Q: What does MACE-MPA-0 (machine-learned potential) give for GaP (R-3m) (+1.5% biaxial strain in the (0001) plane)?
A: The volume is 21.1 Å³/atom.
As measured, unstrained GaP (F-43m) has a volume of 20.24 Å³/atom (diffraction).

Task: estimate the BLYP result for AgAuCl3Cs (Ama2) ((001) plane strained biaxially by +1.2%).
Answer: mean electron mass 0.88 m_e

Task: estimate the GGA-PBE result for C2Ca3Ni7 (P63/mmc).
Answer: volume 13.3 Å³/atom

Q: What does GGA-PBEsol give for FeNbO6Pb2 (P4/mmm)?
A: The volume is 12.5 Å³/atom.

Task: estimate the GGA-PBEsol result for D019 YAl3 (P63/mmc) (-1.2% biaxial strain in the (0001) plane).
Answer: density of states within about 0.2 eV of the Fermi level 0.389 states/eV per atom and mean in-plane stress, positive in tension -1.922 GPa

Q: What does GGA-PBEsol give for MnFe6Pt (P4/mmm) (+0.5% uniaxial strain along [110])?
A: The net moment is 2.16 μB/atom.

Q: What does GGA-PBE give for S3SeVW (P3m1)?
A: The density of states within about 0.2 eV of the Fermi level is 0.201 states/eV per atom, the spin polarisation near the Fermi level is -37.57 % and the largest spin moment on one atom is 1.051 μB.

Task: estimate the HSE result for ordered Hf0.5Ti0.5S2 (P-3m1) ((0001) plane strained biaxially by -2%).
Answer: calculated smallest direct gap 1.214 eV

Q: What does SCAN give for CdMnSSe (Cm) ((001) plane strained biaxially by -1.5%)?
A: The largest spin moment on one atom is 4.420 μB.

Task: estimate the GGA-PBE result for ordered PtGe0.5Si0.5 (P4/mmm) (remark: without LO-TO splitting).
Answer: top optical phonon 167 cm-1

Q: What does SevenNet-l3i5 (machine-learned potential) give for Al5N6Sc (R3)?
A: The elastic constant C44 is 100.3 GPa, the Poisson's ratio (Hill average) is 0.280, the longitudinal speed of sound in a polycrystal is 9.658 km/s, the transverse speed of sound in a polycrystal is 5.340 km/s and the elastic Debye temperature is 791.9 K.

Task: estimate the GGA-PBE result for Hf3SnZr4 (Pmm2).
Answer: lattice constant a 3.230 Å, lattice constant b 10.20 Å, lattice constant c 5.537 Å, density 9.273 g/cm³, mean distance to the nearest neighbour 3.133 Å and shortest distance from Hf to its first shell of neighbours 3.107 Å